Formula; Space group; experimental value; Method; Cell volume per atom [A^3/atom]
NaCN2H; Pbcm; volume = 11.86 Å³/atom (diffraction); r2SCAN+rVV10; 11.2
Li2SbS3; P-1; -; r2SCAN; 21.9
Mg2GeSiN4; Pmn21; -; HSE06; 11.1
CrGa4; Im-3m; -; r2SCAN; 17.6
Fe2Co3Al; P-3m1; -; r2SCAN; 11.4
Pt2TlBi; P-6m2; -; rev-vdW-DF2; 22.4
Ba5Y8Mn4O21; I4/m; -; r2SCAN; 14.5
TaCo2B; Pnma; -; r2SCAN; 10.5
Mn2CoGe; I-4m2; -; r2SCAN; 12.4
Bi2SiO5; Cmc21; -; r2SCAN; 14.0
MgSc2S4; Fd-3m; volume = 21.43 Å³/atom (diffraction); r2SCAN; 21.6
Li4SrP2; R-3m; -; r2SCAN; 17.8
Cs2LiVO4; Cmc21; volume = 19.02 Å³/atom (diffraction); r2SCAN+rVV10; 18.4
Sr3Ta2O8; R-3m; -; HSE06; 15.9
V4SiSb2; I4/mcm; -; r2SCAN; 16.9
Ba2Cr2Ti4O13; C2/m; -; r2SCAN+U; 12.6
BaAu2Cd5; Immm; -; r2SCAN; 24.6
Zn4Si2O7(OH)2·H2O; Imm2; volume = 11.46 Å³/atom (70 K, diffraction); r2SCAN; 11.5
CuGeAsTe; R3m; -; r2SCAN+rVV10; 24.2
Mg4HgS5; I4/m; -; r2SCAN; 18.5
Nb3Ga2C; P4132; -; r2SCAN; 14.7
Ra5Bi2O2; P4/mmm; -; r2SCAN+rVV10; 37.0
Li3CuV4O12; C2; -; r2SCAN; 12.9
Mg2HgTe3; Cc; -; r2SCAN+rVV10; 33.8